Computed values

InAl3N2P2 (space group P3m1); r2SCAN meta-GGA; V/N: 16.1 Å³/atom
Au3Cu5 (space group Cmmm); HSE06 hybrid DFT; V/N: 14.2 Å³/atom
rock-salt NbC, uniaxial strain ∥ [111]: +1.5%; BEEF-vdW; V/N: 11.4 Å³/atom; vs observed: unstrained NbC (Fm-3m): volume 11.16 Å³/atom (diffraction)
ordered GaAs0.25P0.75 (space group I-42m); SevenNet-0 (machine-learned potential); V/N: 21.5 Å³/atom
Ti4N (space group Cmmm); SCAN+rVV10; V/N: 14.5 Å³/atom
PdSe2F (space group C222_1); SevenNet-0 (machine-learned potential); V/N: 18.9 Å³/atom
BaS2 (space group I4/mcm), (001) plane strained biaxially by +0.5%; r2SCAN meta-GGA; V/N: 27.9 Å³/atom; vs observed: unstrained BaS2 (C2/c): volume 29.04 Å³/atom (diffraction)
Li2SiTeO6 (space group R3); vdW-DF3-opt1; V/N: 9.9 Å³/atom
Tl2SiCl6 (space group Fm-3m); DFT-LDA; V/N: 22.6 Å³/atom
CaCdGa3 (space group F222); HISS; V/N: 21.0 Å³/atom
Ag4Pd4Ge (space group I4/mmm); DFT (PBEsol); V/N: 15.5 Å³/atom
YPd2Ga (space group Fm-3m); r²SCAN-L; V/N: 18.0 Å³/atom
CaGe (space group Cmcm); optB88-vdW; V/N: 25.3 Å³/atom
In3Ga2B2As7 (space group R3m); DFT (PBEsol); V/N: 22.3 Å³/atom
CsCaIrH6 (space group F-43m); PET-OMat-S+D3(BJ) (machine-learned potential); V/N: 14.0 Å³/atom
MgTi2Ir3 (space group P4/mmm); SevenNet-l3i5 (machine-learned potential); V/N: 15.4 Å³/atom
CsAuMgTe2 (space group Cmme), +1.5% biaxial strain in the (010) plane; SevenNet-0 (machine-learned potential); V/N: 39.3 Å³/atom
InAlP2 (space group P3m1), +1.5% biaxial strain in the (0001) plane; PBEsol+D3(BJ); V/N: 23.1 Å³/atom
L12 PtAu3; DFT-LDA; V/N: 16.3 Å³/atom
HgZnCdSe3 (space group Cc); Stillinger-Weber (force field); V/N: 26.1 Å³/atom
Ag4InBi3Sb4 (space group Pm); AM05; V/N: 24.1 Å³/atom
ordered In0.75Al0.25As0.5Sb0.5 (space group P3m1), pressure: 2 GPa; DFT (PBEsol); V/N: 28.8 Å³/atom
In2AlN3 (space group I-4m2), (001) plane strained biaxially by +0.75%; PET-OMat-S (machine-learned potential); V/N: 14.1 Å³/atom
GeSi5 (space group I-4m2); DFT (PBEsol); V/N: 20.4 Å³/atom
Ba2Nb2O7 (space group C2/m), pressure: 12 GPa; HSE06 hybrid DFT; V/N: 14.3 Å³/atom
ordered CdS0.25Se0.5Te0.25 (space group R3m); HSE06 hybrid DFT; V/N: 29.6 Å³/atom
ordered Na0.5Li0.5AuPbTe2 (space group P2), uniaxial strain ∥ [100]: -2%; PET-OMat-S (machine-learned potential); V/N: 31.6 Å³/atom
ordered CoSi0.5Ge1.5 (space group Pn-3m); DFT-LDA; V/N: 13.7 Å³/atom
MgGa (space group Cmmm); r²SCAN-L; V/N: 18.4 Å³/atom; vs observed: MgGa (I41/a): volume 19.16 Å³/atom (diffraction)
Ca6Ni3Pd2Rh (space group Immm); HISS; V/N: 20.8 Å³/atom
Cs2AgTaSe4 (space group Fddd), +2% uniaxial strain along [010]; PET-MAD-S 1.6 (machine-learned potential); V/N: 36.1 Å³/atom
Sc2GaN3 (space group I4/mmm), (001) plane strained biaxially by -1%; DFT (PBEsol); V/N: 10.5 Å³/atom